GFN1-xTB (tight binding) run on N8Si5Zr [#6] (remark: doubtful) finished: electron effective mass = 4.71 mₑ
MACE-MPA-0 (machine-learned potential) run on PbSe5Zn4 [#139], at 4.5 GPa finished: mean atomic volume = 20.4 A^3/atom
DFT (r2SCAN) run on CrI3, two-dimensional structure finished: softest optical mode frequency at q = 0 (negative if unstable) = 49.75 cm⁻¹
DFT-PBEsol run on Ge5SiN8 [I-4] finished: lattice parameter along the a axis = 6.770 Å, cell parameter along the c axis = 6.712 Å, volumetric mass density = 5.434 g/cm3, average nearest-neighbour interatomic distance = 1.806 Å, min. N–1NN distance = 1.756 Å, longest center-to-vertex distance in the N coordination polyhedron = 1.862 Å
DFT-PBEsol run on Pb2SnS4 [Ama2] (remark: doubtful: it includes the strain energy of another functional's geometry) finished: E_f = -0.44 eV/atom
DFT-PBE run on matlockite (ClFPb) [#129], +3% biaxial strain in the (001) plane, other dimensions held finished: calculated E_g (direct) = 3.342 eV; vs experimental value: unstrained ClFPb (P4/nmm): optical gap = 4.59 eV (single crystal, transmission edge)
DFT (LDA) run on AlBNP [P-6m2] finished: mean atomic volume = 14.0 A^3/atom
EAM (force field) run on FeCo2 [R3m], -3% biaxial strain in the (10-10) plane (remark: doubtful) finished: mean atomic volume = 11.2 A^3/atom
PBE+D3(BJ) run on w-BN [#186], +1.5% biaxial strain in the (0001) plane finished: E(ε) − E(0) = 8.094 meV atom⁻¹, ⟨σ_∥⟩ (tension positive) = 15.13 GPa
rev-vdW-DF2 run on zinc-blende InSb finished: bulk elastic modulus = 37 GPa; vs experimental value: bulk modulus = 45.6 GPa (zincblende, ultrasonic)
optB88-vdW run on ordered Sc0.5Ga0.5N [#166] finished: E_f = -1.14 eV/atom
DFT (LDA) run on BSb2Sc [#51] finished: mean atomic volume = 20.8 A^3/atom